Simulation summary

## cubic scandia (space group Ia-3, #206)
DFT-PBEsol results
lattice constant a: 9.788 Å
observed: a = 9.81 Å (body-centred cubic)

## copper indium oxide (CuInO2) (space group R3m, #160), (11-20) slab, 5.1 Å thick film
PW91 results
work function: 4.68 eV

## TiCuAl4(010) surface (space group Amm2, #38), 7.9 Å thick film
DFT-PBE results
work function: 4.12 eV

## CdZn3Te4 (space group P3m1, #156), neutral Cd self-interstitial, 32 atoms per supercell
DFT-PBE results
computed gap between filled and empty levels: 0.112 eV

## rhombohedral graphite (carbon), nanosheet, 1-layer
DFT (LDA) results
work function: 4.47 eV
observed: C (monolayer graphene, P63/mmc): work function 4.62 eV (monolayer, photoemission low kinetic energy cutoff)

## Ga2CS (space group Cm, #8), Al substitutional on Ga (3-fold site), ε_biaxial = +3.6%, strain plane (10-10) in the ordered-cell basis, doping level 1/16
HSE06@PBE results
remark: doubtful
computed widest gap near the Fermi level: 1.762 eV

## PdTa2N3Br3 (space group Cm, #8), nanosheet, 1-layer
PBE+D3(BJ) results
remark: doubtful
ionization potential: 6.07 eV

## CoNiPt2 (space group I4/mmm, #139)
DFT-PBEsol results
energy of mixing from CoPt and NiPt in the P4/mmm structure: -4.126 meV/atom
Poisson's ratio (Hill average): 0.300
longitudinal speed of sound in a polycrystal: 5.003 km/s
transverse speed of sound in a polycrystal: 2.676 km/s
elastic Debye temperature: 379.6 K

## MgMnRh4O8 (space group F-43m, #216)
HSEsol results
computed band gap: 2.71 eV

## TiMoN2 (space group P-6m2, #187), Sb substitutional on Mo, 25% Sb doping
DFT-PBEsol results
density of states within about 0.4 eV of the Fermi level: 0.418 states/eV per atom

## Mo4BCP2 (space group P-3m1, #164), As substitutional on P, site fraction 1/8
DFT-PBE results
lattice constant a: 3.215 Å
lattice constant c: 11.56 Å
mean distance from the doped site to its 6 nearest neighbours: 2.648 Å
change in volume per atom: 0.837 %

## Fe2PtNi9 (space group P-3m1, #164)
DFT-PBE results
elastic constant C13: 114.4 GPa
elastic constant C33: 359.6 GPa
elastic constant C44: 76.26 GPa
largest spin moment on one atom: 2.930 μB
Poisson's ratio (Hill average): 0.301
longitudinal speed of sound in a polycrystal: 5.638 km/s

## GaSc2N3 (space group P-3m1, #164)
DFT-PBE results
lattice constant a: 3.156 Å
lattice constant c: 7.575 Å
density: 5.124 g/cm³
mean distance to the nearest neighbour: 2.206 Å
shortest distance between two atoms: 2.181 Å

## Mg4ZnO5(001) surface (space group Immm, #71), 22.4 Å thick film
DFT-PBEsol results
computed band gap: 1.91 eV

## β-vanadium(V) oxide (space group P2_1/m, #11), nanosheet, 1-layer
DFT (r2SCAN) results
remark: doubtful
hole mass (harmonic mean over directions): 4.241 m_e

## Au2PbPSb (space group Amm2, #38)
DFT (r2SCAN) results
computed band gap: 0.00 eV